DFT results

DFT-PBEsol run on TiGe (F-43m), at a pressure of 4 GPa (remark: doubtful: the gap is so narrow that the bands may be crossed or inverted) finished: calculated electronic band gap = 0.07 eV
DFT-r2SCAN run on PbZn5S3Se3 (Cm) finished: formation enthalpy = -0.77 eV atom⁻¹
DFT-PBE run on zinc-blende cadmium telluride finished: bulk modulus K = 36 GPa; vs observed: bulk modulus 42.4 GPa (cubic, 298 K)
DFT-r2SCAN run on In2Ga2N3F3 (R3) finished: electron effective mass m* = 0.21 mₑ
rSCAN run on TiTaNbN3 (Imm2), biaxially strained by +1.2% in the (010) plane finished: calculated electronic band gap = 0.00 eV
DFT-r2SCAN run on LiIn3 (P63/mmc) finished: density ρ = 6.301 g/cm3, mean NN distance = 3.160 Å, cell length a = 6.455 Å, c = 5.133 Å, avg. NN distance at the In site (12 neighbors) = 3.201 Å
DFT-PBE run on Na2H2NCl (Pm) finished: formation enthalpy = -0.52 eV atom⁻¹
DFT-PBEsol run on ordered CsCl0.5Br0.5 (Fm-3m) finished: ν_VRH = 0.270, longitudinal wave velocity of the polycrystalline aggregate = 2.588 km s⁻¹, polycrystalline shear wave velocity = 1.453 km s⁻¹, θD from elastic constants = 145.6 K
PBE+D3 run on lanthanum diiodide, nanosheet, biaxial strain ε∥ = +3.2% finished: calculated electronic band gap = 0.00 eV
GFN1-xTB (tight binding) run on AlB7N6P2 (Pm) finished: volume = 12.0 A^3/atom
DFT-PBE run on Cd2HgS3 (P3m1), +2% biaxial strain in (0001), no Poisson relaxation (remark: doubtful: the gap is so narrow that the bands may be inverted) finished: harmonic average of the effective mass of holes over crystal directions = 0.124 mₑ
AM05 run on InGe2SbS5, sheet (remark: doubtful) finished: E_vac − E_CBM = 4.66 eV
DFT-r2SCAN run on ordered Cd0.5Zn0.5O (P-4m2), biaxially strained by +1% in the (100) plane finished: volume = 14.0 A^3/atom
DFT-PBEsol run on tetragonal indium monotelluride (I4/mcm), strained +2.25% in shear between [001] and [100] finished: calculated electronic band gap = 0.00 eV; vs observed: unstrained InTe (I4/mcm): band gap 0.22 eV (polycrystal, optical absorption)
DFT-PBE run on L12 FePt3 (remark: not the ground state) finished: lowest ω_opt(Γ) (< 0 if imaginary) = 102.2 cm⁻¹
DFT-PBE run on BiNiO3 (R3c), +4.5% biaxial strain in the (11-20) plane finished: c = 14.03 Å, density ρ = 8.490 g/cm3, mean NN distance = 2.051 Å, minimum first-shell distance around Ni = 1.952 Å, distance from Ni to its farthest first-shell neighbor = 2.097 Å, lattice strain Δd/d0 of the (11-20) planes = -3.872 %